{"compound": "lithium formate monohydrate (LiCH₃O₃)", "system": "under biaxial strain of -1.5% in the (001) plane", "method": "PBEsol+D3", "direction-averaged hole mass mh (harmonic mean) [m_0]": 4.828}
{"compound": "KScHf2O6", "space_group": "Amm2", "system": "at 10 GPa", "method": "MACE-MPA-0 (machine-learned potential)", "volume [Å^3/atom]": 13.2}
{"compound": "ZrIr2", "space_group": "Fd-3m", "method": "PET-OMat-S (machine-learned potential)", "volume [Å^3/atom]": 17.0, "expt.": "volume 16.61 Å³/atom (diffraction)"}
{"compound": "NbWS₂Se₂", "system": "isolated sheet, biaxially strained in plane by +0.75%", "method": "DFT (PBEsol)", "E_vac − EF [eV]": 5.69}